Calculated properties

formula, space group, theory, remark, volume [Å³ per atom], experiment
CdLi2SiTe4, No. 121, PET-OMAD-S (machine-learned potential), -, 29.7, -
Ti2Ge, I4/mcm, MACE-MPA-0 (machine-learned potential), -, 16.0, -
TaNbAs4, P1, r²SCAN, -, 18.1, -
PdRh4Mg5, No. 123, PET-OMAD-S (machine-learned potential), -, 14.8, -
Al3In2PAs4, No. 8, MACE-MPA-0 (machine-learned potential), -, 25.0, -
Sc5Fe, P-1, PET-OMat-S (machine-learned potential), -, 21.7, -
Hg5S2Se3, No. 8, r²SCAN, -, 28.2, -
BiCuSF2, No. 63, r²SCAN, -, 17.7, -
GaCo3Sc2, No. 194, PET-OMat-S (machine-learned potential), doubtful: it relaxed to a cell whose proportions differ from the given one's by over 8%, 14.3, -
BiTaLi6O8, No. 42, HSE06, -, 9.7, -
Zr3FeCu, C2/m, r²SCAN, -, 18.4, -
Zr4RuRh, P4/mmm, PBEsol, -, 18.5, -
titanium trisulfide, No. 63, r²SCAN+D3(BJ), -, 18.7, "TiS3 (P21/m): volume = 18.12 Å³/atom (293 K, diffraction)"
HfCdGa2, C2/m, PBEsol, -, 17.6, -
antiperovskite Na3SeH, -, r²SCAN, -, 18.2, -
MoTaC2, No. 3, r²SCAN+SOC, -, 10.9, -
Ni8PtPdCo4Mn2, No. 121, PET-OMat-S (machine-learned potential), -, 11.6, -
Cu3PtLa4, No. 25, r²SCAN+rVV10, -, 24.8, -
ScLuB2O6, No. 148, PBEsol, -, 10.5, -
alpha-osmium tetraphosphide, -, r²SCAN, -, 15.5, -
KRbCl2, No. 225, PET-OMAD-S+D3(BJ) (machine-learned potential), -, 26.1, -
VBaO3, No. 166, MACE-MPA-0 (machine-learned potential), -, 12.9, -
YScNb3C4, Cm, r²SCAN, -, 13.6, -
ScRbTe2, No. 194, HSE06, -, 34.2, -